BaAu2O4 [I41/a] (+1.2% uniaxial strain along [001]) was studied in DFT-r2SCAN (remark: without LO-TO splitting), where its ω_max(Γ) equals 615 cm-1. Within DFT-HSE06, famatinite As4Ga3In (remark: without LO-TO splitting) is found to have an ω_max(Γ) of 268 cm-1. Within PET-MAD-S 1.6 (machine-learned potential), α-ThSi2-type LaGe2 [I41/amd] (remark: without LO-TO splitting) is found to have an ω_max(Γ) of 201 cm-1. cubic trivanadium silicide (uniaxially strained by -0.8% along [111]) was studied in MACE-MPA-0 (machine-learned potential) (remark: without LO-TO splitting), where its ω_max(Γ) equals 310 cm-1. Within r²SCAN+rVV10, AlB2N3 [Cm] (remark: without LO-TO splitting) is found to have an ω_max(Γ) of 1319 cm-1. Within MACE-MPA-0 (machine-learned potential), Al3LaZn [I-4m2] (remark: without LO-TO splitting) is found to have an ω_max(Γ) of 357 cm-1. AlHNaSb [P6_3mc] was studied in PET-OMat-S (machine-learned potential) (remark: without LO-TO splitting), where its ω_max(Γ) equals 1610 cm-1. Within DFT-r2SCAN, BeSe3TeZn3 [P3m1] (remark: without LO-TO splitting) is found to have an ω_max(Γ) of 511 cm-1. MgPSb3Si2Zn [P1] (uniaxially strained by +1.6% along [001]) was studied in DFT-r2SCAN (remark: without LO-TO splitting), where its ω_max(Γ) equals 416 cm-1. C15 TaV2 ((111) in-plane biaxial strain of -1.6%) was studied in DFT-r2SCAN (remark: without LO-TO splitting), where its ω_max(Γ) equals 368 cm-1. Within DFT-r2SCAN, SrAgBi [I41md] (remark: without LO-TO splitting) is found to have an ω_max(Γ) of 146 cm-1. Hf3Se4Te2 [C2/m] ((100) in-plane biaxial strain of -3%) was studied in rVV10 (remark: without LO-TO splitting), where its ω_max(Γ) equals 205 cm-1. Within DFT-PBEsol, epsilon-Au3In (3 GPa) (remark: without LO-TO splitting) is found to have an ω_max(Γ) of 166 cm-1. Cl4CuSr [I4/mcm] was studied in DFT-r2SCAN (remark: not the ground state; without LO-TO splitting), where its ω_max(Γ) equals 290 cm-1. Al5P4Sb [R3m] ((0001) in-plane biaxial strain of +0.5%) was studied in DFT-PBEsol (remark: without LO-TO splitting), where its ω_max(Γ) equals 441 cm-1. Within DFT (LDA), delafossite silver indium oxide (remark: without LO-TO splitting) is found to have an ω_max(Γ) of 627 cm-1. In experiments on AgInO2 (R-3m), the highest zone-centre phonon is 614 cm⁻¹ (3-layer polytype, powder, Raman).